Nb₂AlN₃ (P6̄m2) by SevenNet-l3i5 (machine-learned potential) → formation energy -1.00 eV/atom
ferroelectric orthorhombic ZrO₂, under biaxial strain of +1% in the (001) plane by rigid-ion Morse (force field) → volume 11.6 Å³/atom [lab value: unstrained ZrO2 (Pca21): volume = 11.28 Å³/atom (diffraction)]
In2TeS (Fmmm), +0.5% biaxial strain in the (001) plane by DFT (r2SCAN) → lattice constant a 7.020 Å, lattice constant b 11.81 Å, lattice constant c 11.73 Å, density 5.320 g/cm³, mean distance to the nearest neighbour 2.835 Å, shortest distance from Te to its first shell of neighbours 2.821 Å
Sc₃AlN₄ (C2/m) by DFT (r2SCAN) → electron effective mass 0.31 m_e
α-W2C (P-3m1), -1.6% biaxial strain in the (0001) plane by MACE-MPA-0 (machine-learned potential) (remark: without LO-TO splitting) → highest zone-center phonon 492 cm-1
Nb3Au (Pm-3n) by DFT (PBE) → density of states within about 0.2 eV of the Fermi level 1.426 states/eV per atom
CdZnSeTe (Pm), (001) in-plane biaxial strain of +2%, no out-of-plane cell relaxation by PBEsol+D3 → hole mass (harmonic mean over directions) 0.162 m_e
Hf2GeSiTe2 (P-4m2) by PET-MAD-S 1.6 (machine-learned potential) (remark: doubtful: it relaxed to a cell whose proportions differ from the given one's by over 8%; without LO-TO splitting) → highest zone-center phonon 292 cm-1
GeSi₃ (P3m1), (101̄0) in-plane biaxial strain of +2%, no out-of-plane cell relaxation by GFN1-xTB (tight binding) → lowest optical phonon at the zone centre (negative if imaginary) 82.30 cm⁻¹
Co₂Ni₂SiGe (Pm), +1.5% [001] uniaxial strain, lateral dimensions fixed by DFT (PBEsol) → energy relative to the unstrained cell 2.588 meV/atom, uniaxial stress, positive in tension 4.918 GPa
wurtzite AlSb (P63mc), +0.75% biaxial strain in the (0001) plane by PBE+D3 → hole mass (harmonic mean over directions) 0.223 m_e [lab value: unstrained AlSb (zincblende, F-43m): hole mass = 0.4 m_e (300 K)]
CoAuAl₃ (P3m1), +2% [0001] uniaxial strain, lateral dimensions fixed by MACE-MPA-0 (machine-learned potential) → energy relative to the unstrained cell 4.871 meV/atom, uniaxial stress, positive in tension 4.880 GPa
Rb₂Pd₃Se₄ (Fddd), under biaxial strain of -0.75% in the (001) plane by DFT (PBEsol) (remark: doubtful) → lattice constant c 27.14 Å [lab value: Rb2Pd3Se4 (Fddd): c = 6.353 Å (Guinier X-ray powder diffraction, on the paper's own axes)]
PbMnCl₆ (Pmma) by HSE03 (remark: doubtful: the step to a band edge, which was taken from another method's bands, may not hold here) → computed band gap 0.00 eV
anti-CdI2-type Ti₂O, under biaxial strain of -1.5% in the (0001) plane by DFT (PBE) → computed band gap 0.00 eV
In2CO (P4/mmm), -2% biaxial strain in the (001) plane by DFT (PBE) (remark: doubtful) → density of states within about 0.2 eV of the Fermi level 0.157 states/eV per atom